Within PET-OMAD-S+D3(BJ) (machine-learned potential), C14H8Se2 in P21/c ((100) in-plane biaxial strain of +1%) is found to have a volume of 11.1 Å3/atom. Measurements on unstrained C14H8Se2 (P21/c) find a volume of 12.07 Å³/atom (298 K, diffraction). Sc2TiZnN in P4/mmm ([001] axis strained by -4.5%, remaining dimensions unchanged) was studied in r2SCAN+rVV10, where its density of states within about 0.2 eV of the Fermi energy equals 0.509 states/eV per atom. HgScAu in Cmcm was studied in MACE-MPA-0 (machine-learned potential), where its bulk modulus K equals 85 GPa. TiAlMo5 in Fmm2 (at p = 1.5 GPa) was studied in DFT (r2SCAN), where its density of states within about 0.2 eV of the Fermi energy equals 0.668 states/eV per atom. Within DFT-PBEsol, Y2Pt3Pd3 in Pmmm ((001) in-plane biaxial strain of +3%) is found to have a density of states within about 0.2 eV of the Fermi energy of 0.714 states/eV per atom, a strain energy of 15.60 meV atom⁻¹ and a mean in-plane stress σ∥ (positive = tensile) of 4.878 GPa. RhPt5Ag4 in P4/mmm was studied in DFT-PBEsol, where its volume equals 15.4 Å3/atom. Within hybrid DFT (HSE06), NaCrO2 in C2/m is found to have a maximum local spin moment of 2.846 μB. PtTeSe in P-3m1 was studied in rVV10, where its formation energy from the elements equals -0.32 eV/atom. Within PET-MAD-S 1.6 (machine-learned potential), BaCaAg2Te2F2 in P4mm is found to have an elastic constant C44 of 22.68 GPa, a Poisson's ratio (Hill) of 0.318, a longitudinal sound speed in the polycrystalline material of 3.569 km/s, a S-wave velocity of the polycrystalline material of 1.843 km/s and a Debye temperature (elastic) of 215.9 K. Within DFT (r2SCAN), YRu2Zn3 in P6/mmm is found to have an elastic constant C33 of 270.9 GPa, an elastic constant C44 of 59.38 GPa, a Poisson's ratio (Hill) of 0.343, a longitudinal sound speed in the polycrystalline material of 4.936 km/s, a S-wave velocity of the polycrystalline material of 2.411 km/s and a Debye temperature (elastic) of 317.5 K. Within AM05, Ti2SiGe3 in C2 (remark: doubtful: it includes the strain energy of another functional's geometry) is found to have a formation energy from the elements of -0.56 eV/atom. LaY2ScP4 in Imma (ordered Imma structure with 46% unlike-atom pairs) was studied in DFT-PBEsol, where its energy relative to the ordered P2/m structure equals 0.012 meV atom⁻¹. ZnCd3TeSe3 in R3m was studied in MACE-MPA-0 (machine-learned potential) (remark: without LO-TO splitting), where its ω_max(Γ) equals 170 cm^-1. Within SevenNet-l3i5 (machine-learned potential), Co4PtNi4 in I4/mmm (-2.4% [100] uniaxial strain) is found to have a strain energy of 6.067 meV atom⁻¹ and a stress along the uniaxial loading direction (positive for tension) of -7.276 GPa. hcp Rh in P63/mmc was studied in SCAN+rVV10, where its density of states within about 0.2 eV of the Fermi energy equals 1.544 states/eV per atom. SrCaIrPtSn4 in Amm2 (+1% biaxial strain in the (001) plane) was studied in optB88-vdW, where its density of states within about 0.2 eV of the Fermi energy equals 0.409 states/eV per atom. Within DFT-PBEsol, HfZrO2Se2 in Pmm2 (at 10 GPa) (remark: doubtful) is found to have a static dielectric constant of 35.5. Within DFT-PBEsol, TiTa2NbO8 in C222 is found to have a volume of 11.6 Å3/atom. Within hybrid DFT (HSE06), LaAu3Al2 in P6/mmm (remark: without LO-TO splitting) is found to have an ω_max(Γ) of 311 cm^-1. C6H4BrNO in P21 (at p = 8 GPa) was studied in r2SCAN+D3(BJ), where its computed Eg^dir equals 0.901 eV. WMoC in Pca21 (-1.6% [001] uniaxial strain) was studied in DFT (r2SCAN), where its volume equals 12.4 Å3/atom. MgTiGa2 in P4/mmm was studied in PBEsol+DMFT, where its largest paramagnetic-state d-shell local moment at long times equals 0.237 μB, its largest instantaneous d-shell magnetic moment equals 1.692 μB and its m*/m_band equals 1.271. LiNi2 in Imma was studied in DFT (r2SCAN), where its mass density equals 6.476 g/cm3, its average nearest-neighbor distance ⟨dNN⟩ equals 2.302 angstrom, its a equals 3.956 angstrom, its b-axis lattice constant equals 4.751 angstrom, its c-axis lattice parameter equals 6.783 angstrom and its average distance from the Li site to its 12 nearest neighbors equals 2.519 angstrom. HfV2N in P4/nmm was studied in DFT (r2SCAN), where its computed band gap equals 0.00 eV.